Calculated properties

| formula | space group | method | result | lab value |
|---|---|---|---|---|
| SrAs2O6 | P-31m, trigonal | PBEsol | elastic stiffness coefficient c44 47.95 GPa; isotropic Poisson ratio (VRH) 0.281; polycrystalline longitudinal sound velocity 6.439 km/s; polycrystalline shear wave velocity 3.556 km/s; Debye temperature Θ_D from the average sound velocity 507.3 K | - |
| ordered Mg0.5Zn0.5Se | P3m1, trigonal | PET-MAD-S 1.6 (machine-learned potential) | elastic stiffness coefficient c44 17.64 GPa; isotropic Poisson ratio (VRH) 0.320; polycrystalline longitudinal sound velocity 4.412 km/s; polycrystalline shear wave velocity 2.270 km/s; Debye temperature Θ_D from the average sound velocity 260.4 K | - |
| half-Heusler TaCoSn | - | PBEsol | elastic stiffness coefficient c44 81.18 GPa; isotropic Poisson ratio (VRH) 0.282; polycrystalline longitudinal sound velocity 5.120 km/s; polycrystalline shear wave velocity 2.821 km/s; Debye temperature Θ_D from the average sound velocity 363.8 K | - |
| B2 RuAl | Pm-3m | PBEsol | elastic stiffness coefficient c44 137.0 GPa; isotropic Poisson ratio (VRH) 0.276; polycrystalline longitudinal sound velocity 6.830 km/s; polycrystalline shear wave velocity 3.801 km/s; Debye temperature Θ_D from the average sound velocity 533.5 K | Poisson's ratio = 0.28 (polycrystal, experimental column of Table 8) |
| NbWMo2 | Fm-3m | r2SCAN | elastic stiffness coefficient c44 94.35 GPa; orientationally averaged unscreened plasma frequency 7.614 eV; (ρλ)_avg over directions 7.416 10⁻¹⁶ Ω m²; isotropic Poisson ratio (VRH) 0.306; polycrystalline longitudinal sound velocity 5.886 km/s; polycrystalline shear wave velocity 3.114 km/s | - |
| Au | - | PBEsol | elastic stiffness coefficient c44 35.22 GPa; isotropic Poisson ratio (VRH) 0.435; polycrystalline longitudinal sound velocity 3.279 km/s; polycrystalline shear wave velocity 1.114 km/s; Debye temperature Θ_D from the average sound velocity 146.7 K | C44 = 42 GPa (fcc, 298 K), Poisson's ratio = 0.44 (annealed), longitudinal speed of sound = 3280 m/s, or 3.28 km/s (fcc, 293 K), transverse speed of sound = 1200 m/s (293 K, hard drawn), Debye temperature = 165 K (fcc) |
| chalcopyrite Al0.5Ga0.5N | - | PET-OMAD-S (machine-learned potential) | elastic stiffness coefficient c44 150.7 GPa; isotropic Poisson ratio (VRH) 0.261; empirically estimated Vickers hardness 16.11 GPa; polycrystalline longitudinal sound velocity 8.347 km/s; polycrystalline shear wave velocity 4.746 km/s; Debye temperature Θ_D from the average sound velocity 707.8 K | - |
| VTaC2 | P-6m2 | MACE-MPA-0 (machine-learned potential) | elastic stiffness coefficient c44 115.3 GPa; isotropic Poisson ratio (VRH) 0.368 | - |
| MoRhCo2 | P4/mmm | MACE-MPA-0 (machine-learned potential) | elastic stiffness coefficient c44 165.7 GPa; isotropic Poisson ratio (VRH) 0.268; polycrystalline longitudinal sound velocity 6.406 km/s; polycrystalline shear wave velocity 3.604 km/s; Debye temperature Θ_D from the average sound velocity 511.7 K | - |
| NaN3 | R-3m | PBEsol | elastic stiffness coefficient c44 -0.66 GPa | - |
| CdSc2Se4 | I-4, tetragonal | PET-OMAD-S (machine-learned potential) | elastic stiffness coefficient c44 10.50 GPa; isotropic Poisson ratio (VRH) 0.344; polycrystalline longitudinal sound velocity 2.764 km/s; polycrystalline shear wave velocity 1.349 km/s; Debye temperature Θ_D from the average sound velocity 147.2 K | - |
| TaP | I41md, tetragonal | PET-OMAD-S (machine-learned potential) | elastic stiffness coefficient c44 106.4 GPa; isotropic Poisson ratio (VRH) 0.272; polycrystalline longitudinal sound velocity 5.519 km/s; polycrystalline shear wave velocity 3.088 km/s; Debye temperature Θ_D from the average sound velocity 410.9 K | - |
| β-brass (ZnCu) | - | PBEsol | elastic stiffness coefficient c44 98.79 GPa; orientationally averaged unscreened plasma frequency 9.739 eV; (ρλ)_avg over directions 7.043 10⁻¹⁶ Ω m²; isotropic Poisson ratio (VRH) 0.374 | C44 = 82.4 GPa (bcc, single crystal, ordered), Poisson's ratio = 0.356 (298 K, adiabatic, Hill average of single-crystal elastic constants, ultrasonic) |
| Al | - | PBEsol | elastic stiffness coefficient c44 39.11 GPa; isotropic Poisson ratio (VRH) 0.315; polycrystalline longitudinal sound velocity 6.826 km/s; polycrystalline shear wave velocity 3.547 km/s; Debye temperature Θ_D from the average sound velocity 467.5 K | C44 = 28.5 GPa (single crystal, 293 K, ultrasonic), Poisson's ratio = 0.345 (fcc), longitudinal speed of sound = 6.42 km/s (298 K), transverse speed of sound = 3.04 km/s (polycrystal, 295 K), Debye temperature = 398 K (fcc) |
| LiBSnO4 | I-4, tetragonal | PET-OMat-S (machine-learned potential) | elastic stiffness coefficient c44 47.54 GPa; isotropic Poisson ratio (VRH) 0.272; polycrystalline longitudinal sound velocity 5.659 km/s; polycrystalline shear wave velocity 3.168 km/s; Debye temperature Θ_D from the average sound velocity 464.9 K | - |
| ordered Sn0.5Ge0.5O2 | I41/a, tetragonal | PET-OMAD-S (machine-learned potential) | elastic stiffness coefficient c44 32.74 GPa; isotropic Poisson ratio (VRH) 0.371; polycrystalline longitudinal sound velocity 6.157 km/s; polycrystalline shear wave velocity 2.785 km/s; Debye temperature Θ_D from the average sound velocity 428.7 K | - |